anatase titanium dioxide (#141), +2% strain applied along the [110] axis | GFN1-xTB (tight binding) | softest optical mode frequency at q = 0 (negative if unstable): -33.18 cm⁻¹
Hf2Ti2AlN3 (P-3m1) | DFT (PBEsol) | average DOS within approximately ±0.4 eV of the Fermi level: 0.290 states/eV per atom
rock-salt ZrN (Fm-3m) | AM05 | average DOS within approximately ±0.2 eV of the Fermi level: 0.323 states/eV per atom | Fermi velocity averaged over the Fermi surface: 10.44 10⁵ m/s | G$_{VRH}$: 157.4 GPa | Young's modulus (Voigt–Reuss–Hill average): 395.3 GPa | elastic stiffness constant C$_{11}$: 582.9 GPa | elastic stiffness constant C$_{12}$: 112.8 GPa; vs measured: shear modulus = 153 GPa (rock salt, average shear modulus), Young's modulus = 500 GPa (cubic), C11 = 471 GPa (rock salt), C12 = 88 GPa (295 K, neutron scattering)
LiBiO3 (R-3c) | DFT (PBEsol) (remark: without LO-TO splitting) | maximum zone-center phonon frequency (no LO-TO splitting): 622 cm⁻¹
PZT 50/50 (Pb$_{2}$ZrTiO$_{6}$) (#99) | MACE-MPA-0+D3(BJ) (machine-learned potential) | formation energy: -2.57 eV atom⁻¹
Cd2I3Cl (R-3m) | DFT-LDA | computed E$_{gap}$: 1.69 eV
SnMgO$_{2}$ (#99) | PBE+D3(BJ) | volume per atom: 17.2 Å^3/atom
GaAlSb$_{2}$ (#156), ε$_{biax}$ = -4.5% in the (11$\bar{2}$0) plane, all other strains zero | PBE0 | computed E$_{gap}$: 1.31 eV
Zn$_{2}$SeTe (#160) | DFT (PBEsol) (remark: without LO-TO splitting) | maximum zone-center phonon frequency (no LO-TO splitting): 212 cm⁻¹
A-type yttria, at p = 10 GPa | PBE0 | computed E$_{gap}$: 6.61 eV; vs measured: Y2O3 (cubic, Ia-3) at ambient pressure: band gap = 5.6 eV
YSc$_{2}$In$_{3}$N$_{6}$ (#12), (010) in-plane biaxial strain of +0.5% | PW91 | computed minimum direct band gap: 2.050 eV
WC-type hafnium nitride | PET-OMAD-S (machine-learned potential) | energy relative to the rock-salt phase: 343.6 meV per atom
Ga2Si2O7 (C2/c) | DFT (PBEsol) | maximum phonon frequency at Γ (simulation cell): 1099 cm⁻¹
Cd$_{2}$SSe, nanosheet | LAK | computed minimum direct band gap: 2.573 eV
stishovite (SiO2) (P42/mnm), at 9 GPa | HSE06 hybrid DFT | computed minimum direct band gap: 7.962 eV; vs measured: SiO2 (P42/mnm) at ambient pressure: optical gap = 8.75 eV (single crystal, 290 K, optical absorption threshold)
SnGe$_{3}$ (#160), -1.5% axial strain along [11$\bar{2}$0] at fixed cross-section | DFT-LDA | average DOS within approximately ±0.2 eV of the Fermi level: 0.038 states/eV per atom | E$_{strained}$ − E$_{unstrained}$: 2.139 meV per atom | longitudinal stress in uniaxial tension (+) or compression (−): -1.874 GPa
Sb4Se5S, sheet, +0.8% uniaxial strain in its plane, at right angles to a shortest lattice vector | DFT (PBEsol) | conduction band minimum below the vacuum level: 4.75 eV
Zr2CuAuIn (Cmmm) | AM05 | average DOS within approximately ±0.2 eV of the Fermi level: 0.646 states/eV per atom
Ga (I-43d) | r2SCAN+D3(BJ) | computed E$_{gap}$: 0.00 eV; vs measured: Ga (Cmce): band gap = 0 eV (a metal, no gap)
NiCoAl (#216), (001) in-plane biaxial strain of -0.75% | vdW-DF-C09 | magnetic moment per atom: 0.35 μ_B/atom
K$_{2}$TaNbO$_{6}$ (#38), (001) in-plane biaxial strain of -1.5% | DFT (PBEsol) | static dielectric constant ε$_{0}$: 92.1; vs measured: KTa0.50Nb0.50O3 (alloy): static permittivity = 290 (at 12.5 GHz, 350 nm film on R-plane sapphire, resonant cavity)
CdInAlO$_{4}$ (#160) | PBE+D3(BJ) | volume per atom: 12.5 Å^3/atom
ScCa$_{2}$BiO$_{6}$ (#123) | DFT (PBEsol) | formation energy: -2.28 eV atom⁻¹
ScInN2 (P-6m2), +2.4% uniaxial strain along [0001] | r2SCANh | computed minimum direct band gap: 1.629 eV
W2Mo2Se7Te (P3m1), +3% biaxial strain in the (0001) plane, other dimensions held | PBE+D3(BJ) | electron effective mass m*: 0.46 m₀
HfTi$_{2}$N$_{3}$ (#139) | SevenNet-0 (machine-learned potential) | formation energy: -1.80 eV atom⁻¹
Ba$_{4}$ZrTiSn$_{2}$O$_{12}$ (#139), (100) in-plane biaxial strain of +1% | r2SCANh | computed E$_{gap}$: 3.47 eV
BiSb3Se3Te3, sheet | r2SCAN meta-GGA | computed minimum direct band gap: 1.266 eV
NiCu$_{2}$Zn (#123) | DFT (PBEsol) (remark: doubtful) | Fermi velocity averaged over the Fermi surface: 6.341 10⁵ m/s
PdCoNi6 (R-3m) | DFT (PBEsol) | magnetic moment per atom: 0.69 μ_B/atom
In$_{2}$AlSb$_{2}$As (#156), (0001) in-plane biaxial strain of +1.2% | PET-MAD-S 1.6 (machine-learned potential) | E$_{strained}$ − E$_{unstrained}$: 2.779 meV per atom | mean biaxial stress (tension positive): 1.185 GPa
Na2MgSiO4 (C2221), on the lattice of Na2CdSiO4 | r2SCAN meta-GGA | electron effective mass m*: 0.46 m₀